Calculated properties

WRu3Co2 in No. 187; DFT-r2SCAN; min. optical phonon freq. at Γ (imag. as negative): 63.09 1/cm
CdSnO3 in No. 167; DFT-HSE06; computed band-gap energy: 2.5 eV; vs experiment: CdSnO3 (Pnma): band gap = 3.0 eV (powder)
WFe2Ni in P4/mmm, at 7.5 GPa; r2SCAN+SOC; net magnetic moment μ: 0.5 Bohr magnetons per atom
HfSeH2 in I4mm; RPA@r2SCAN; ΔE_f: -0.8 eV/atom